SCAN run on tetragonal BScN2 (space group P-4m2, tetragonal) finished: volume = 10 Å3/atom
PBE run on ZrSnO4 (space group P2/c) finished: crystal density = 5.237 g/cc, average nearest-neighbor distance ⟨d_NN⟩ = 2.075 angstrom, a-axis lattice constant = 5.706 angstrom, unit-cell edge length b = 5.704 angstrom, lattice parameter c = 6.076 angstrom, interaxial angle β in the conventional cell = 118.6 degrees
PBEsol run on monoclinic MnFe3Co4 (space group Cm, monoclinic) finished: E_f = 0.1 eV atom⁻¹
r2SCAN run on rhombohedral ZrNiSi4 (space group R-3m, rhombohedral) (remark: doubtful: it includes the strain energy of another functional's geometry) finished: E_f = -0.4 eV atom⁻¹
SevenNet-0 (machine-learned potential) run on YSc2Ga3N6 (space group P3m1), at 3 GPa finished: volume = 11 Å3/atom
HSE06@PBE run on monoclinic ordered In0.25Ga0.25Al0.5N (space group Pm, monoclinic), uniaxial [100] strain of +1.5% finished: calculated band gap = 2.7 eV
PBEsol run on tetragonal Pb3MgO4 (space group P4/mmm, tetragonal) (remark: doubtful: the cell is unstable against strain in DFT) finished: C11 = 157.4 GPa, C12 = 67.27 GPa, C13 = 31.81 GPa, C33 = 22.69 GPa, C44 = -9.14 GPa
SevenNet-0 (machine-learned potential) run on Fe3Co3Pb2C2 (space group Pmmm), +0.5% biaxial strain in the (100) plane finished: total energy per atom referenced to zero strain = 0.388 meV per atom, mean in-plane stress σ_∥ (positive = tensile) = 1.011 GPa
PBE run on Fe3Co3Ni4 (space group P4mm), +2% uniaxial strain along [001], other dimensions held finished: average nearest-neighbor distance ⟨d_NN⟩ = 2.491 angstrom, shortest bond length from Fe to its first coordination sphere = 2.495 angstrom, first-shell Fe bond distance (max.) = 2.573 angstrom
LDA run on GaB2Sb2P (space group Amm2) (remark: doubtful: it includes the strain energy of another functional's geometry) finished: E_f = 0.7 eV atom⁻¹
SevenNet-l3i5 (machine-learned potential) run on trigonal ordered Al0.5In0.5GaO3 (space group P-3m1, trigonal) (remark: without LO-TO splitting) finished: highest Γ-point phonon frequency = 638 cm⁻¹
PET-OMat-S (machine-learned potential) run on monoclinic PdNi3GeSi3 (space group Pm, monoclinic) (remark: without LO-TO splitting) finished: highest Γ-point phonon frequency = 381 cm⁻¹
rev-vdW-DF2 run on trigonal ordered WSe0.5Te1.5 (space group P3m1, trigonal), uniaxial [11-20] strain of -1.2% finished: a-axis lattice constant = 3.480 angstrom, lattice parameter c = 13.90 angstrom, crystal density = 9.514 g/cc, average nearest-neighbor distance ⟨d_NN⟩ = 2.676 angstrom, shortest bond length from Se to its first coordination sphere = 2.567 angstrom, first-shell Se bond distance (max.) = 2.575 angstrom
r²SCAN+rVV10 run on Cr2PBr2I (space group Pmm2) finished: average DOS within approximately ±0.2 eV of the Fermi level = 0.263 states/eV per atom, spin polarization near E_F = 100 %, maximum local spin moment = 3.419 μ_B
PBE run on monoclinic LaAu3InAl (space group P2/m, monoclinic) finished: E_f = -0.6 eV atom⁻¹
PET-OMat-S (machine-learned potential) run on cubic Li2AgCd (space group F-43m, cubic) finished: bulk modulus B_0 = 40 GPa
PBEsol run on YBCO (YBa2Cu3O7) finished: average DOS within approximately ±0.4 eV of the Fermi level = 0.313 states/eV per atom
LDA run on BSb (space group P-6m2) finished: volume = 22 Å3/atom
PBEsol run on La2MgTl (space group Fm-3m) finished: average DOS within approximately ±0.2 eV of the Fermi level = 0.972 states/eV per atom, mean Fermi speed = 2.388 10⁵ m/s
PBE run on trigonal TaSiC2 (space group P3m1, trigonal), +2.25% biaxial strain in (0001), no Poisson relaxation finished: average DOS within approximately ±0.2 eV of the Fermi level = 0.203 states/eV per atom, total energy per atom referenced to zero strain = 17.48 meV per atom, mean in-plane stress σ_∥ (positive = tensile) = 9.695 GPa
HSE06@PBE run on GaAlO3 (space group Pmn21), +1% biaxial strain in the (001) plane finished: calculated band gap = 4.3 eV [measured: GaAlO3 (alloy, R-3c): band gap = 6.45 eV (film, XPS energy-loss onset)]
SevenNet-l3i5 (machine-learned potential) run on Pd2RuCoGe2 (space group P-6m2) (remark: without LO-TO splitting) finished: highest Γ-point phonon frequency = 249 cm⁻¹
vdW-DF-cx run on tetragonal Sr2CaZr2O7 (space group I4mm, tetragonal), at the lattice parameters of Sr2CaTi2O7 finished: directionally averaged hole effective mass (harmonic mean) = 1.276 m_e
r2SCAN run on tetragonal LiPtNiF6 (space group P42nm, tetragonal) finished: maximum local spin moment = 1.750 μ_B
optB86b-vdW run on trigonal ordered W0.5Mo0.5STe (space group P3m1, trigonal) finished: E_f = -0.5 eV atom⁻¹
PET-OMat-S (machine-learned potential) run on orthorhombic Sn3S2Se (space group Immm, orthorhombic) finished: volume = 26 Å3/atom
PBE run on trigonal Cd2MgSeTe2 (space group P3m1, trigonal) finished: E_f = -0.7 eV atom⁻¹
PET-OMAD-S+D3(BJ) (machine-learned potential) run on tsumoite (bismuth monotelluride), biaxial ε_∥ = +1.2%, (0001) plane finished: total energy per atom referenced to zero strain = 1.059 meV per atom, mean in-plane stress σ_∥ (positive = tensile) = 0.443 GPa
PET-OMAD-S (machine-learned potential) run on orthorhombic IrAl (space group Pnma, orthorhombic) finished: E_f = -0.6 eV atom⁻¹ [measured: IrAl (Pm-3m): formation enthalpy = -185.5 kJ/mol (powder, direct synthesis calorimetry)]
LDA run on trigonal platinum disulfide (space group P-3m1, trigonal) finished: Hill-averaged shear modulus G_H = 62.21 GPa, E_Hill = 150.9 GPa, C11 = 261.5 GPa, C12 = 81.94 GPa, C13 = 48.40 GPa, C33 = 73.15 GPa
PET-OMAD-S+D3(BJ) (machine-learned potential) run on trigonal beryllium chloride (space group P-3m1, trigonal) finished: volume = 17 Å3/atom [measured: BeCl2 (Ibam): volume = 22.58 Å³/atom (diffraction)]
GW (G₀W₀@LDA) run on GeSiO4 (space group Cmmm), +2% uniaxial strain along [010] finished: calculated lowest direct band-gap energy E_dir = 5.267 eV